## Y2Pt4ZnGa3 (P-4m2, tetragonal), -1.2% strain applied along the [110] axis
r²SCAN results
atomic volume: 18.1 A^3/atom

## MnFe3PtNi (Pmm2, orthorhombic), at 2.5 gigapascals
LDA results
remark: doubtful
density of states within about 0.2 eV of the Fermi energy: 1.202 states/eV per atom
spin polarization near the Fermi level: -12.95 %
highest spin magnetic moment among all atomic sites: 2.364 μB

## La2PbI2 (R-3m, rhombohedral), ε_biax = -1% in the (001) plane
r2SCAN+D3(BJ) results
direction-averaged hole mass m_h (harmonic mean): 0.662 m0
median photon energy hν for optical transitions: 1.700 eV
energy difference ΔE with respect to the unstrained lattice: 1.493 meV per atom
average in-plane stress (tensile positive): -0.582 GPa

## B2 PdCu
SCAN results
E_form: -0.13 eV atom⁻¹
observed: formation enthalpy -25.3 kJ/mol

## KRuF2Cl2 (P4/mmm, tetragonal)
r²SCAN results
theoretical density: 3.283 g/cm^3
⟨d_NN⟩: 2.323 Å
cell length a: 3.981 Å
cell parameter along the c axis: 7.951 Å
average of the 4 shortest interatomic distances from the Ru site: 1.990 Å

## Y2MnPt3Si4 (P-4m2, tetragonal)
PBEsol results
minimum optical phonon frequency ω_min at the Γ point (imaginary modes negative): 73.05 cm⁻¹

## PbMgF4 (Cmcm, orthorhombic)
PET-MAD-S 1.6 (machine-learned potential) results
minimum optical phonon frequency ω_min at the Γ point (imaginary modes negative): -84.76 cm⁻¹

## Au6In2Ge (C2/m, monoclinic)
HSE06 results
atomic volume: 19.2 A^3/atom